Ge2Mn4Tm in P4_2/mnm, No. 136
functional: r²SCAN
cell volume per atom: 16.6 Å³/atom

C14 CeOs2 in P6_3/mmc, No. 194
functional: r²SCAN
formation energy: -0.24 eV/atom

zircon-type CaCrO4
functional: HSE
formation energy: -2.19 eV/atom
observed: formation enthalpy = -337.1 kcal/mol

O5Y2Zr in Cmc2_1, No. 36
functional: HSE
calculated band gap: 6.16 eV

FFeO2Sr in P4/mmm, No. 123
functional: r²SCAN
formation energy: -2.63 eV/atom

Rh3Te8 in R-3
functional: r²SCAN
calculated band gap: 0.00 eV

Cd3BeS4 in P-43m
functional: r2SCANh
calculated band gap: 2.69 eV

CoK2Se2 in Ibam, No. 72
functional: r2SCAN+rVV10
modulus of elasticity: 30 GPa

CuO4Tl2 in Cmce, No. 64, double counting: following, kelvin: 600
functional: PBEsol+DMFT at 600 K
minimum of the magnetic-ion character at the VBM and at the CBM (DMFT, 0 if gapless or if the gap is set by a wide band): 0.0 %

Au2Br6ClRb in P-1, No. 2
functional: r2SCAN+rVV10
net spin moment: 0.00 μ_B/atom

Br6Cs2NbV in P-3m1, No. 164
functional: r2SCAN+U+rVV10
net spin moment: 0.60 μ_B/atom

Al3Th in P6_3/mmc, No. 194
functional: r²SCAN
crystallographic density Dx: 6.13 g/cm³
decomposition energy ΔEd (compound minus competing phases): -35 meV/atom
cohesive energy of the solid: 4.61 eV/atom
DOS at the Fermi level: 0.55 per eV per atom
observed: density = 6.141 g/cm³ (X-ray density)

wolframite-type FeVO4 in P2/c
functional: r2SCAN+U
crystallographic density Dx: 4.76 g/cm³
observed: FeVO4 (P-1): density = 3650 kg/m³, or 3.65 g/cm³

WC-type NV
functional: r²SCAN
bulk modulus B: 358 GPa
observed: NV (Fm-3m): bulk modulus = 268 GPa (single crystal, film, Voigt-Reuss-Hill average of measured single-crystal elastic constants)

Ca3In4Mn2S7 in P3m1, No. 156
functional: a learned potential, on a structure that the potential relaxed and DFT didn't
mean atomic volume of the structure optimised with a machine-learned potential and not with DFT: 24.46 Å³/atom
E_f (MLIP energy and geometry, not DFT-relaxed): -1.268 eV/atom
MLP-predicted formation energy with respect to competing phases for a structure relaxed by the MLP only, without DFT: 112 meV/atom

HfWC2 in P63/mmc
functional: GGA-PBE
formation energy: -0.52 eV/atom

BF4Na in P2_1/m, No. 11
functional: HSE
calculated minimum direct energy gap: 10.47 eV

HgMnO3 in R-3c, No. 167
functional: r²SCAN
calculated minimum direct energy gap: 0.64 eV

Al2B2MgO7 in P-31c, No. 163
functional: HSE
calculated band gap: 6.76 eV

Li2MgTl in F-43m, No. 216
functional: r²SCAN
formation energy: -0.25 eV/atom

LaLiSb2 in P4/nmm, No. 129
functional: r²SCAN
formation energy: -1.06 eV/atom

Cd3Cu2P10 in R3m, No. 160
functional: HSE
calculated band gap: 1.49 eV

KBe2(BO3)Cl2 in R32
functional: r2SCAN+rVV10
crystallographic density Dx: 2.13 g/cm³
cohesive energy of the solid: 5.50 eV/atom

NaMn2Mo2O10H3 in C2/m
functional: r2SCAN+rVV10
cell volume per atom: 11.5 Å³/atom